Experiment gives Al2O3 (α (sapphire), R-3c) a band gap of 8.8 eV. theta-Al$_2$O$_3$ was studied in GLLB-SC, where its calculated lowest direct bandgap equals 8.017 eV.

When C (Fd-3m) is measured, the smallest direct gap is 7.3 eV (ultraviolet reflectance with Kramers-Kronig analysis). diamond (C) was studied in RPBE, where its calculated lowest direct bandgap equals 5.540 eV.

cotunnite-type CaH$_2$ in Pnma, #62 ((010) in-plane biaxial strain of -1.6%) was studied in HSE06@PBE, where its calculated lowest direct bandgap equals 5.002 eV.

the magnesium cadmium zinc oxide Mg$_2$CdZnO$_4$ in Pm, #6 ((001) in-plane biaxial strain of +2%) was studied in PBE0@PBE, where its calculated lowest direct bandgap equals 3.479 eV.